Calculated properties

When monoclinic Bi4 S1 Se1 Te4 [No. 10] ([010] axis strained by -2.25%, remaining dimensions unchanged) is calculated with evGW@r²SCAN, the calculated smallest direct gap is 0.693 eV. When InGaSSe [R3m] is calculated with DFT (LDA), the calculated smallest direct gap is 0.414 eV. In the lab, unstrained BaTiO3 (tetragonal, P4mm) shows a smallest direct gap of 3.05 eV (single crystal, 298 K, from k^2 extrapolation, optical absorption edge). We ran GW (G0W0@PBE) on tetragonal perovskite BaTiO3 (+1.2% [110] uniaxial strain) and found that its calculated smallest direct gap is 3.522 eV. As measured, unstrained WS2 (3R, R3m) has a smallest direct gap of 2.06 eV (77 K, A exciton transition energy, exciton binding not added). When 3R-WS2 [R3m] (+1% uniaxial strain along [1-100]) is calculated with M06-2X, the calculated smallest direct gap is 4.195 eV. When BaZrF6 [Fm-3m] (-1.5% biaxial strain in the (110) plane) is calculated with DFT-HSE06, the calculated smallest direct gap is 9.170 eV, the median energy of the optical transitions is 14.85 eV, the energy relative to the unstrained cell is 2.909 meV/atom and the mean in-plane stress, positive in tension is -1.061 GPa. In the lab, unstrained As2 O3 (monoclinic, P21/c) shows a band gap of 4.0 eV. When rhombohedral As2 O3 [No. 160] (-1% [1-100] uniaxial strain) is calculated with HSE06+D3, the calculated smallest direct gap is 4.619 eV, the hole mass (harmonic mean over directions) is 1.247 m_e, the energy relative to the unstrained cell is 0.793 meV/atom and the uniaxial stress, positive in tension is -1.293 GPa. We ran TASK on monoclinic C6 Cl4 O6 Ru2 [No. 12] (at a pressure of 2 GPa) and found that its calculated smallest direct gap is 3.369 eV. Experiment gives unstrained SnSe (Pnma) a smallest direct gap of 1.3 eV. We ran vdW-DF-C09 on alpha-SnSe [No. 62] (-1.5% [001] uniaxial strain) and found that its calculated smallest direct gap is 0.899 eV. Experimentally, Mg1 O3 Zn2 (alloy, P63mc) has a band gap of 3.99 eV (film, optical transmission). We ran HSE06@PBE on tetragonal Mg1 O3 Zn2 [No. 119] and found that its calculated smallest direct gap is 3.246 eV. When P (black phosphorus (orthorhombic), Cmce) is measured, the band gap is 0.33 eV (4.4 K, scanning tunneling spectroscopy). When rhombohedral P [No. 166] is calculated with HSE06+D3, the calculated smallest direct gap is 4.083 eV. When monoclinic Pb5 S2 Se2 Te1 [No. 12] is calculated with DFT-HSE06, the calculated smallest direct gap is 0.777 eV and the hole mass (harmonic mean over directions) is 0.129 m_e. As measured, unstrained Al2 O6 Sr3 (Pa-3) has a band gap of 6.3 eV. When tetragonal Al2 O6 Sr3 [No. 139] (+2.4% (100) biaxial strain) is calculated with DFT-HSE06, the calculated smallest direct gap is 3.770 eV. When delafossite YCuO2 [No. 166] (-2.4% (10-10) biaxial strain) is calculated with DFT-HSE06, the calculated smallest direct gap is 3.989 eV, the energy relative to the unstrained cell is 16.02 meV/atom and the mean in-plane stress, positive in tension is -6.906 GPa. When pentaerythritol (C5H12O4) is calculated with r²SCAN+D3(BJ), the calculated smallest direct gap is 5.776 eV. When triclinic C22H32S4 [No. 2] is calculated with rVV10, the calculated smallest direct gap is 1.716 eV. In experiments on unstrained SnS (orthorhombic puckered-layer (Pmcn), Pnma), the smallest direct gap is 1.28 eV (300 K, polarized reflection/transmission). When alpha-SnS [No. 62] (+0.8% (001) biaxial strain) is calculated with LC-ωPBE, the calculated smallest direct gap is 5.952 eV. As measured, Al2 S3 (α, P61) has a band gap of 4.1 eV (300 K). When tetragonal Al2 S3 [No. 109] is calculated with DD-r²SCANH, the calculated smallest direct gap is 5.129 eV. We ran DFT-PBEsol on RbYbSe2 [R-3m] (-1% biaxial strain in the (0001) plane) (remark: 4f levels left out) and found that its calculated smallest direct gap is 2.496 eV. When trigonal Pt2 S2 Se4 Zr1 [No. 156] is calculated with HSEsol, the calculated smallest direct gap is 1.244 eV. When PbB2ZrO6 [R-3] is calculated with DFT-PBEsol, the calculated smallest direct gap is 4.066 eV. We ran mTASK on monoclinic Au2 Se2 Sr1 [No. 15] and found that its calculated smallest direct gap is 1.660 eV. We ran HSE06+D3(BJ) on triclinic C4H8N10O8 [No. 2] (at a pressure of 3 GPa) (remark: doubtful: the cell isn't fully relaxed) and found that its calculated smallest direct gap is 3.872 eV and its hole mass (harmonic mean over directions) is 4.851 m_e. As measured, C1 Cu1 N1 S1 (rhombohedral beta-C1 Cu1 N1 S1, R3m) has a smallest direct gap of 3.84 eV (film, UV-vis absorption). When hexagonal C1 Cu1 N1 S1 [No. 186] ([11-20] axis strained by -4.5%, remaining dimensions unchanged) is calculated with DFT-HSE06, the calculated smallest direct gap is 3.612 eV, the energy relative to the unstrained cell is 6.088 meV/atom and the uniaxial stress, positive in tension is -2.348 GPa. Experimentally, unstrained Ca2SnO4 (Pbam) has a band gap of 5.05 eV. We ran SOGGA on Ca2SnO4 [Pbam] (+1% biaxial strain in the (100) plane) and found that its calculated smallest direct gap is 2.778 eV. We ran DFT-r2SCAN on monoclinic Au6 Cs1 Rb1 Se4 [No. 8] (remark: doubtful: the gap is so narrow that the bands may be crossed or inverted) and found that its calculated smallest direct gap is 0.379 eV. When tetragonal Li2 Na2 Se1 Te1 [No. 99] is calculated with DFT-r2SCAN, the calculated smallest direct gap is 2.698 eV. When trigonal In2 Pb2 Po2 S3 [No. 164] (+1.6% (0001) biaxial strain) is calculated with DFT-HSE06, the calculated smallest direct gap is 0.376 eV. We ran DFT-HSE06 on rhombohedral Cd7 Se1 Te7 Zn1 [No. 160] (+2% (0001) biaxial strain) and found that its calculated smallest direct gap is 1.220 eV. When MgSnH6 [R-3] is calculated with DD-PBE0, the calculated smallest direct gap is 2.339 eV. We ran rMGGAC on cubic perovskite KNbO3 (+1% [001] uniaxial strain) and found that its calculated smallest direct gap is 2.768 eV. When monoclinic Ca1 Pb2 Se4 Sr1 [No. 10] is calculated with HSE12, the calculated smallest direct gap is 2.274 eV. We ran DD-r²SCANH on triclinic C7H5Br2NO2 [No. 2] (-3% [001] uniaxial strain) and found that its calculated smallest direct gap is 5.064 eV.